Simulation summary

α-O5SV, FM ordering
functional: PBE+U
magnetization M: 0.14 μB per atom

Fe2Co (space group Fmmm)
functional: LDA (VWN)
magnetization M: 2.20 μB per atom

Sr2SnRuO6 (space group I4/m)
functional: WC
magnetization M: 0.20 μB per atom

CrVO4-type PVO4 (space group Cmcm)
functional: WC
remark: not the ground state
magnetization M: 0.33 μB per atom

HfTiV2O8 (space group Cmm2), -2% biaxial strain in the (010) plane
functional: DFT-r2SCAN
magnetization M: 0.17 μB per atom

LaFeSi (space group I41md)
functional: DFT-PBEsol
magnetization M: 0.53 μB per atom

B2 cobalt monosilicide
functional: DFT-r2SCAN
magnetization M: 0.47 μB per atom

CoGe2MnO6 (space group C2/c)
functional: PBE+U
magnetization M: 0.80 μB per atom

HgPb3V2Zr3 (space group P63/mcm)
functional: DFT-PBE
magnetization M: 0.00 μB per atom

Fe2PdPt (space group Pmmm), in the Fe2PtNi lattice
functional: DFT-PBEsol
magnetization M: 1.55 μB per atom

MnFeNi2 (space group Pmmm)
functional: WC
remark: not the ground state
magnetization M: 1.20 μB per atom

NaBaV2F11 (space group I4/m)
functional: DFT-r2SCAN
magnetization M: 0.00 μB per atom

Cl6CuK3Na (space group R-3m)
functional: SCAN
magnetization M: 0.09 μB per atom

Cl6NiTi (space group R3), (0001)-plane biaxial strain: -3%
functional: revPBE
magnetization M: 0.25 μB per atom

CrCu2O4 (space group C2/c)
functional: DFT-r2SCAN
magnetization M: 0.29 μB per atom

KLiMn3Se6 (space group C2), under 12 GPa
functional: DFT-PBEsol
magnetization M: 0.08 μB per atom

BaGd (space group Pm-3m), -2% biaxial strain in the (001) plane
functional: DFT-r2SCAN
magnetization M: 4.04 μB per atom

CoFe5Ni4 (space group C2/m)
functional: DFT-PBEsol
magnetization M: 1.70 μB per atom

Br2MoN2Te (space group P-6m2)
functional: WC
remark: doubtful
magnetization M: 0.00 μB per atom

B2CoFe5Sc2 (space group P4/mbm)
functional: DFT-PBE
magnetization M: 0.87 μB per atom

FeGaO3 (space group R32), (11-20)-plane biaxial strain: -2.4%
functional: optB88-vdW
remark: not the ground state
magnetization M: 0.99 μB per atom
measured: unstrained FeGaO3 (orthorhombic Pc2_1n, Pna21): saturation moment per atom 0.09 μB (ceramic, 5 K, vibrating sample magnetometry)

CrF7Sb (space group P21/m)
functional: PBE+U
magnetization M: 0.00 μB per atom

rutile iron difluoride, +0.5% strain applied along the [001] axis
functional: DFT-PBE
magnetization M: 0.00 μB per atom
measured: FeF2 (amorphous): saturation moment per atom 1.3 μB (film, approximate; saturated at high field, below 21 K, magnetization)

F9K2Ni3Rb (space group P63/mmc)
functional: PBE+U
magnetization M: 0.00 μB per atom